SevenNet-0 (machine-learned potential) gives SnSi4Ge5 [I-4m2] (remark: without LO-TO splitting) a highest zone-center phonon of 338 cm⁻¹.

In the lab, As (orthorhombic black-phosphorus type, Cmce) at ambient pressure shows a highest zone-centre phonon of 257.9 cm⁻¹ (polarised Raman spectroscopy). LDA predicts that As [Cmce] (at 0.5 GPa) (remark: without LO-TO splitting) has a highest zone-center phonon of 253 cm⁻¹.

PET-MAD-S 1.6 (machine-learned potential) gives tetragonal TaTe4 [No. 124] (-1.2% biaxial strain in the (001) plane) (remark: without LO-TO splitting) a highest zone-center phonon of 167 cm⁻¹.

PET-OMat-S (machine-learned potential) gives orthorhombic AgNiCu2Al4 [No. 47] (remark: without LO-TO splitting) a highest zone-center phonon of 347 cm⁻¹.